| formula | symmetry | system | theory | remark | result | measured |
|---|---|---|---|---|---|---|
| ScGa3Al2N6 | P-4m2 | - | DSH | - | calculated widest gap near the Fermi level 4.203 eV; calculated gap between filled and empty levels 4.203 eV | - |
| t-ZrO2 | - | nickel at the zirconium position, sublattice concentration 1/8 | hybrid DFT (HSE06) | doubtful | calculated widest gap near the Fermi level 3.133 eV | undoped ZrO2 (tetragonal, P42/nmc): band gap 5.8 eV |
| Bi4S3Te3 | Cm, No. 8 | neutral antisite tellurium on the bismuth sublattice (site 3 of 4), supercell size: 30 atoms | rev-vdW-DF2 | doubtful: the moment doesn't fit the electron count, so bands are partly filled on this k-mesh | calculated widest gap near the Fermi level 0.227 eV; calculated gap between filled and empty levels 0.000 eV | undoped Bi2Te1.5S1.5 (alloy, R-3m): band gap 0.2 eV (ARPES at 10-80 K) |
| AlIn6P6As | R3m, No. 160 | - | rev-vdW-DF2 | - | calculated widest gap near the Fermi level 0.324 eV; calculated gap between filled and empty levels 0.324 eV | - |
| 21R-SiC | - | selenium at the silicon position (site 1 of 7), Se doping level: 3.57% | PBEsol+D3 | doubtful | calculated widest gap near the Fermi level 0.488 eV | undoped SiC (21R, R3m): band gap 2.85 eV (indirect, exciton energy gap (exciton binding energy not added), low temperature, optical absorption and luminescence) |
| Cs3H2F | P-3m1, No. 164 | neutral interstitial lithium atom, supercell size: 24 atoms | DFT (r2SCAN) | doubtful: the moment doesn't fit the electron count, so bands are partly filled on this k-mesh | calculated widest gap near the Fermi level 2.719 eV; calculated gap between filled and empty levels 0.000 eV | - |
| InLaPo2 | Amm2, No. 38 | - | OFR2 | - | calculated widest gap near the Fermi level 0.226 eV; calculated gap between filled and empty levels 0.226 eV | - |
| MoW3SSe7 | Cm, No. 8 | neutral tungsten vacancy (next to 6 Se), supercell size: 24 atoms | HSE06+D3(BJ) | - | calculated widest gap near the Fermi level 0.235 eV; calculated gap between filled and empty levels 0.156 eV | - |